Calculated properties

At the hybrid DFT (HSE06) level, tetragonal Sc$_2$ZnIn [P4/mmm, #123] shows a mean atomic volume of 20.5 Å³/atom. According to GW (G0W0@r2SCAN), rhombohedral GeSn$_2$S$_6$ [R$\bar{3}$, #148] has a calculated band-gap energy of 2.28 eV. According to PET-OMAD-S+D3(BJ) (machine-learned potential), rhombohedral InS (indium monosulfide) [R$\bar{3}$m, #166] has a mean atomic volume of 24.7 Å³/atom. Measurements on InS (Pnnm) find a volume of 23.29 Å³/atom (diffraction). According to hybrid DFT (HSE06), tetragonal Y$_2$IrCuC [P4/mmm, #123] (remark: without LO-TO splitting) has a maximum zone-center phonon frequency (no LO-TO splitting) of 856 1/cm. According to DFT-LDA, trigonal IrAg$_2$CuAl$_4$ [P3m1, #156] has a DOS within ~0.2 eV of E$_F$ of 0.229 states/eV per atom. According to PET-OMat-S (machine-learned potential), tetragonal TaPd [P4/nmm, #129] (ε$_{biax}$ = +3% in the (001) plane) has a strain-induced change in total energy of 25.77 meV/atom and an avg. in-plane stress (+ = tension) of 8.244 GPa. At the DFT (PBEsol) level, cubic HfCo$_2$In [Fm$\bar{3}$m, #225] shows a total magnetic moment per atom of 0.26 Bohr magnetons per atom. According to hybrid DFT (HSE06), tetragonal Nb$_3$Ga$_2$ [P4/mbm, #127] has a mean atomic volume of 16.6 Å³/atom. In experiments on it, the volume is 16.77 Å³/atom (diffraction). At the BEEF-vdW level, HfZr3Pd2 [P4mm] shows a formation energy from the elements of -0.48 eV/atom. At the DFT (r2SCAN) level, KTlAg4Nb2S8 [Pm] (remark: doubtful: it relaxed to a cell whose proportions differ from the given one's by over 8%) shows a m$_h$* (harmonic average over directions) of 1.369 m_e. At the DFT (PBEsol) level, hexagonal BaCdPb [P6$_3$/mmc, #194] shows a single-crystal elastic constant C33 of 23.11 GPa, a single-crystal elastic constant C44 of 25.16 GPa, a ν$_{VRH}$ of 0.220, a longitudinal sound velocity v$_l$ (polycrystalline) of 2.721 km s⁻¹, a polycrystalline shear wave velocity of 1.630 km s⁻¹ and a Debye temperature from elastic constants of 166.6 K. According to optB88-vdW, tetragonal Sc$_2$CoPd [P4/mmm, #123] has a total magnetic moment per atom of 0.14 Bohr magnetons per atom. At the DFT (r2SCAN) level, cubic Cu (copper) [Fm$\bar{3}$m, #225] (-2% [001] uniaxial strain) shows an e-ph resistivity at 300 K (I ∥ ab) of 1.669 μΩ·cm, a phonon contribution to the c-axis resistivity at 300 K of 1.686 μΩ·cm, an electron-phonon coupling constant λ of 0.126 and an electronic mean free path at T = 300 K of 40.71 nm. In experiments on unstrained Cu (Fm-3m), the resistivity is 1.72 μΩ cm (OFHC copper), the resistivity is 1.678 μΩ cm (polycrystal, 293 K, handbook value) and the electron–phonon coupling constant is 0.08 (femtosecond pump-probe reflectivity). At the DFT (PBEsol) level, monoclinic Pd$_6$AgAu$_3$Sn$_2$ [Cm, #8] shows a longitudinal sound velocity v$_l$ (polycrystalline) of 4.161 km s⁻¹, a polycrystalline shear wave velocity of 1.908 km s⁻¹ and a Debye temperature from elastic constants of 253.3 K. At the DFT (PBEsol) level, tetragonal Sr$_2$ZnO$_2$Cl$_2$ [I4/mmm, #139] shows a m$_h$* (harmonic average over directions) of 0.711 m_e, a Voigt–Reuss–Hill shear modulus of 35.15 GPa, a Young's modulus (Voigt–Reuss–Hill average) of 89.33 GPa, a single-crystal elastic constant C11 of 133.1 GPa and a single-crystal elastic constant C12 of 82.82 GPa. At the DFT (r2SCAN) level, AgAlSnSe4 [I-4] (remark: without LO-TO splitting) shows a maximum zone-center phonon frequency (no LO-TO splitting) of 363 1/cm. At the SevenNet-0 (machine-learned potential) level, tetragonal ScMo$_2$Al$_4$ [I4/mmm, #139] shows a Voigt–Reuss–Hill shear modulus of 32.73 GPa, a Young's modulus (Voigt–Reuss–Hill average) of 90.61 GPa, a single-crystal elastic constant C11 of 174.8 GPa, a single-crystal elastic constant C12 of 122.0 GPa, a single-crystal elastic constant C13 of 96.98 GPa and a single-crystal elastic constant C33 of 193.1 GPa. At the rSCAN level, Hf5FeS6 [P-31m] (remark: not the ground state; doubtful: it includes the strain energy of another functional's geometry) shows an excess enthalpy over a mechanical mixture of P63/mmc HfS and P63/mmc FeS of -21.46 meV/atom. According to AM05, hexagonal Ti$_4$InGeC$_2$ [P$\bar{6}$m2, #187] has a DOS within ~0.2 eV of E$_F$ of 0.407 states/eV per atom. According to GFN1-xTB (tight binding), tetragonal Ge$_2$C [I$\bar{4}$m2, #119] has a mean atomic volume of 16.1 Å³/atom. According to r2SCAN+rVV10, monoclinic HfTaPt$_{10}$ [C2/m, #12] has a DOS within ~0.4 eV of E$_F$ of 0.703 states/eV per atom. According to rMGGAC, tetragonal ordered KMg$_{0.5}$Cd$_{0.5}$P [P$\bar{4}$m2, #115] has an effective mass of electrons of 0.23 m_e. According to MACE-MPA-0 (machine-learned potential), tetragonal Ti$_3$Pd$_5$ [P4/mmm, #123] (ε$_{biax}$ = +1.5% in the (001) plane) has a mean atomic volume of 16.1 Å³/atom. According to SCAN, Heusler TiCo$_2$Ge (ε$_{biax}$ = +1% in the (110) plane) has a DOS within ~0.2 eV of E$_F$ of 0.202 states/eV per atom, a Fermi velocity averaged over the Fermi surface of 4.476 10⁵ m/s, an electron spin polarization in an energy window around E$_F$ of 99.97 % and a max. atomic spin moment m$_s$ of 1.200 Bohr magnetons.